Computed values

orthorhombic AlFe14Ga in Cmmm; GAM; net magnetic moment 2.20 μB/atom
triclinic O8P2Zn3 in P-1, [010] axis strained uniaxially by -0.75%; HSE06; theoretical smallest direct gap 5.515 eV; hole mass (harmonic mean over directions) 1.762 m_e; energy relative to the unstrained cell 0.155 meV/atom; uniaxial stress, positive in tension -0.575 GPa
tetragonal CdMgRh8Sn2Zn4 in I4/mmm, with the lattice vectors of MgCdRh8Zn4Ge2; SevenNet-l3i5 (machine-learned potential); bulk modulus 222 GPa
C10H10Cl4N2Pt in C2/m, at 6 GPa; r2SCAN+D3(BJ); mean electron effective mass 1.91 m_e
Y3Co7Ni2 in R-3m; SevenNet-0 (machine-learned potential); elastic constant C44 38.19 GPa; Poisson's ratio (Hill average) 0.365; longitudinal speed of sound in a polycrystal 4.747 km/s; transverse speed of sound in a polycrystal 2.186 km/s; elastic Debye temperature 300.6 K
Mn3As in P6322; PBEsol+DMFT (remark: not the ground state); largest lasting moment of a d shell in the paramagnet 2.574 μB; largest instantaneous moment of a d shell 2.999 μB
rhombohedral Al3O6Y in R-3; MACE-MPA-0 (machine-learned potential); volume 10.8 Å³/atom
Ti3Co4Al in P4/mmm; r2SCAN; formation energy -0.52 eV/atom
triclinic C3H5N9 in P-1, under biaxial strain of -2% in the (001) plane; HSE06+D3; volume 9.6 Å³/atom; vs lab value: unstrained C3H5N9 (P-1): volume = 9.92 Å³/atom (150 K, diffraction)
tetragonal Bi2Cr2Ra in I4/mmm, under biaxial strain of -1% in the (110) plane; PBEsol; net magnetic moment 0.00 μB/atom
monoclinic Hf2S2Se4V in Cm, with the lattice vectors of Hf2TaS2Se4; LDA; net magnetic moment 0.12 μB/atom
cubic Li9NS3 in Pm-3m; r2SCAN; onset of strong absorption (10 per μm) 4.589 eV; reflectance at 589 nm 13.40 %; refractive index at 589 nm 2.155; extinction coefficient at 589 nm 0.000; refractive index at 193 nm 2.877; extinction coefficient at 193 nm 1.595
cubic In3S4 in Fd-3m, under biaxial strain of +1% in the (001) plane; AM05; density of states within about 0.4 eV of the Fermi level 0.336 states/eV per atom
orthorhombic HgPb2S3 in Immm; PBEsol; formation energy -0.39 eV/atom
cubic Pt7V in Fm-3m, external pressure of 8 GPa; LAK; density of states within about 0.2 eV of the Fermi level 1.315 states/eV per atom; spin polarisation near the Fermi level -10.11 %; largest spin moment on one atom 0.285 μB
tetragonal Au3NaTe4Zr in P-42m, under biaxial strain of -2.4% in the (100) plane; HSE06; theoretical band gap 1.42 eV
orthorhombic Ag2RaS4Si in I222, sheared by +3.6% between the [010] and [001] axes; CAM-B3LYP; theoretical band gap 4.79 eV
Sr2Cu2TiSe5 in C2/m; optPBE-vdW (remark: doubtful: it includes the strain energy of another functional's geometry); formation energy -1.20 eV/atom
orthorhombic O8Sn3Ti in Immm, under biaxial strain of +1% in the (001) plane; MACE-MPA-0 (machine-learned potential); energy relative to the unstrained cell 3.349 meV/atom; mean in-plane stress, positive in tension 4.341 GPa
trigonal Hf2Ni12Si7 in P-3; HSE06; density of states within about 0.4 eV of the Fermi level 0.346 states/eV per atom
monoclinic BiIn2LaSe4 in P2/m; SOGGA (remark: without LO-TO splitting); highest zone-center phonon frequency 157 cm-1
monoclinic HgPb2Te4Zn in P2/m, external pressure of 6 GPa; r2SCAN; lattice constant a 7.367 Å; lattice constant b 4.239 Å; lattice constant c 7.413 Å; density 9.055 g/cm³; mean distance to the nearest neighbour 2.933 Å; shortest distance from Hg to its first shell of neighbours 2.949 Å
orthorhombic B4CaO7 in Cmcm, under biaxial strain of +2.4% in the (001) plane; DD-r2SCANH; theoretical smallest direct gap 10.42 eV
NaRbLa2O4 in P-6m2; MACE-MPA-0 (machine-learned potential) (remark: without LO-TO splitting); highest zone-center phonon frequency 470 cm-1